First-principles data

| compound | symmetry | case | functional | volume [Å³/atom] | lab value |
|---|---|---|---|---|---|
| ScCu2AlO4 | P-3m1 | - | LDA | 10.9 | - |
| Al<sub>2</sub>YLuO<sub>6</sub> | #123 | under an applied pressure of 1.5 GPa | PBEsol | 9.9 | - |
| CoF | #225 | under an applied pressure of 10 GPa | PET-OMat-S (machine-learned potential) | 10.7 | - |
| ordered PbS<sub>0.875</sub>Se<sub>0.125</sub> | #10 | (001) plane strained biaxially by -1.5% | MACE-MPA-0 (machine-learned potential) | 27.2 | - |
| SiC | #51 | - | PBE | 10.7 | SiC (R3m): volume 10.36 Å³/atom (diffraction) |
| Zn<sub>6</sub>SSe<sub>5</sub> | #12 | - | PBE | 18.9 | - |
| ZrNbCN | P4/mmm | -1% uniaxial strain along [001] | vdW-DF-cx | 11.5 | - |
| NiPtRu<sub>2</sub> | #10 | under an applied pressure of 5 GPa | PET-OMat-S (machine-learned potential) | 13.4 | - |
| ordered MgS<sub>0.5</sub>Se<sub>0.5</sub> | #160 | - | PBE+D3(BJ) | 24.0 | - |
| SnCdF<sub>6</sub> | #148 | - | PBEsol | 15.2 | volume 15.06 Å³/atom (diffraction) |
| BiAuCu<sub>2</sub> | #216 | - | PET-MAD-S 1.6 (machine-learned potential) | 17.9 | - |
| Ga<sub>6</sub>PAs<sub>5</sub> | #8 | - | PBE | 23.2 | - |
| ordered In<sub>0.5</sub>Ga<sub>0.5</sub>Te | #23 | (001) plane strained biaxially by -1.2% | PET-MAD-S 1.6 (machine-learned potential) | 30.5 | - |
| Sn<sub>2</sub>CuPt | #164 | - | PBE | 20.2 | - |
| Cs2LiSbI6 | Fm-3m | - | PET-OMat-S (machine-learned potential) | 44.5 | - |
| Ga3ScO6 | R3 | - | GFN1-xTB (tight binding) | 10.1 | - |
| cubic perovskite AlLaO<sub>3</sub> | - | (111) plane strained biaxially by +1.5% | PBE | 11.4 | unstrained AlLaO3 (Pm-3m): volume 11.08 Å³/atom (diffraction) |
| LaB<sub>6</sub> | #221 | under an applied pressure of 10 GPa | PET-MAD-S 1.6 (machine-learned potential) | 9.7 | LaB6 (Pm-3m) at ambient pressure: volume 10.26 Å³/atom (diffraction) |
| TaYBr<sub>7</sub>Cl | #1 | - | optB88-vdW | 31.5 | - |
| Fe3Co2Pt7 | P-4m2 | - | EAM (force field) | 13.2 | - |
| Ni<sub>2</sub>WTi | #123 | - | MACE-MPA-0 (machine-learned potential) | 13.3 | - |
| ordered Cd<sub>0.5</sub>Hg<sub>0.25</sub>Zn<sub>0.25</sub>S | #156 | uniaxial [11-20] strain of -2% | SevenNet-l3i5 (machine-learned potential) | 24.8 | - |
| PtNi4 | C2/m | spins alternating (010) planes | PBEsol | 11.4 | - |
| AlIn<sub>2</sub>PSb<sub>2</sub> | #12 | - | PBE | 26.8 | - |
| Al | Fm-3m | - | PBE | 16.4 | volume 16.60 Å³/atom (diffraction) |
| LiF | - | under an applied pressure of 2.5 GPa | PET-OMat-S (machine-learned potential) | 8.0 | LiF (Fm-3m) at ambient pressure: volume 8.17 Å³/atom (diffraction) |
| SnSi<sub>2</sub>C<sub>3</sub> | #44 | - | PBE | 14.9 | - |
| CSn<sub>3</sub> | #6 | - | PET-OMAD-S (machine-learned potential) | 24.4 | - |
| ordered MgSn<sub>0.5</sub>Ge<sub>0.5</sub>O<sub>3</sub> | #146 | - | rigid-ion Morse (force field) | 10.5 | - |
| InGaO3 | R-3 | - | SevenNet-0 (machine-learned potential) | 11.6 | InGaO3 (P63/mmc): volume 11.42 Å³/atom (diffraction) |
| HfGeSi<sub>2</sub>O<sub>8</sub> | #119 | - | PBEsol | 10.1 | - |
| Y2ScAlO6 | P-6m2 | - | PBEsol | 12.5 | - |